GeSb2SeTe3 [Imm2, orthorhombic] by rSCAN (remark: doubtful: it includes the strain energy of another functional's geometry) => enthalpy of formation -0.05 eV atom⁻¹
Cs2PbSnF6 [P4/mmm, tetragonal] by mBJ => directionally averaged hole effective mass (harmonic mean) 0.372 m_0
BiSbSeTe2 [R3m], +3.6% biaxial strain in the (0001) plane, other dimensions held by PET-OMat-S+D3(BJ) (machine-learned potential) => frequency of the lowest Γ-point optical mode (negative values denote imaginary frequencies) 37.44 cm^-1
WPtS4 [P-6m2, hexagonal] by LDA => DOS within ~0.2 eV of EF 0.527 states/eV per atom
LiInC12 [P6/mmm, hexagonal] by GGA-PBEsol => atomic volume 11.3 Å³ per atom
Li4ScNbN4 [P2/m], -1% uniaxial strain along [100] by GGA-PBEsol => average electron effective mass 0.59 m_0
Ge3Si13 [Pm], +1.5% biaxial strain in the (001) plane by GGA-PBE => calculated bandgap energy 0.52 eV
AlAg [C2/m, monoclinic], -0.5% biaxial strain parallel to (100) by GGA-PBE => DOS within ~0.2 eV of EF 0.367 states/eV per atom, Fermi-surface average of vF 9.302 10⁵ m/s, strain energy Es 0.192 meV per atom, average in-plane stress (σxx + σyy)/2 (tensile > 0) -0.417 GPa
Ga5AlN3Sb3 [R3, rhombohedral] by GGA-PBE => atomic volume 20.3 Å³ per atom
Ti4V2CN [P-3m1, trigonal], constrained to the Ti4Al2CN lattice by GGA-PBEsol => DOS within ~0.2 eV of EF 1.220 states/eV per atom
CuAu-ordered Ga2PAs, +2% biaxial strain parallel to (100) by GGA-PBE => atomic volume 22.9 Å³ per atom
Hf3TiO8 [Pm-3m, cubic] by GGA-PBEsol => enthalpy of formation -3.38 eV atom⁻¹
LaLuAl2O6 [R32], +1.2% biaxial strain in the (0001) plane by MACE-MPA-0 (machine-learned potential) => atomic volume 10.8 Å³ per atom
HgMnTe2 [P-3m1, trigonal] by GGA-PBEsol => atomic volume 25.7 Å³ per atom
Ta3Mn3Sb2 [Pmm2], -1.2% biaxial strain in the (010) plane by GGA-PBE => DOS within ~0.2 eV of EF 0.636 states/eV per atom, spin polarization around the Fermi energy 29.41 %, maximum site-projected spin moment 2.313 μ_B, strain energy Es 5.064 meV per atom, average in-plane stress (σxx + σyy)/2 (tensile > 0) -4.162 GPa
LiPdSn2 [Fm-3m] by r²SCAN => frequency of the lowest Γ-point optical mode (negative values denote imaginary frequencies) 69.84 cm^-1
ScGaN2 [P3m1, trigonal], +3% biaxial strain parallel to (11-20) by GGA-PBEsol => cell length a 3.416 Å, c lattice constant 5.392 Å, theoretical density 4.472 g/cm³, mean distance to the closest neighbouring atom 2.002 Å, smallest first-neighbour distance of gallium 1.969 Å, maximum first-shell bond length around gallium 2.066 Å
Hf9Ni5Ge8 [Immm, orthorhombic] by GGA-PBE => atomic volume 16.6 Å³ per atom
Mo2TeS3 [Cm, monoclinic] by PBE+D3(BJ) => smallest first-neighbour distance of tellurium 2.700 Å, maximum first-shell bond length around tellurium 2.705 Å
MgPt [R-3m] by r²SCAN => enthalpy of formation -0.61 eV atom⁻¹ [experimental value: MgPt (P213): formation enthalpy = -157 kJ/mol (give or take 0.022, at 298 K, by solution calorimetry)]
Ga2TeS [P4/mmm, tetragonal], pressure: 1 GPa by LDA => DOS within ~0.2 eV of EF 0.308 states/eV per atom, Fermi-surface average of vF 9.636 10⁵ m/s
Ba2ZrTiO6 [P4/mmm], -0.8% uniaxial strain along [110] by r²SCAN => cell length a 4.108 Å, c lattice constant 8.185 Å, theoretical density 6.129 g/cm³, mean distance to the closest neighbouring atom 2.179 Å, smallest first-neighbour distance of oxygen 1.949 Å, maximum first-shell bond length around oxygen 2.144 Å
YCuOTe [Pmm2] by GGA-PBEsol => frequency of the lowest Γ-point optical mode (negative values denote imaginary frequencies) 56.50 cm^-1
Y4Te3 [R-3m, rhombohedral] by r²SCAN => DOS within ~0.2 eV of EF 0.589 states/eV per atom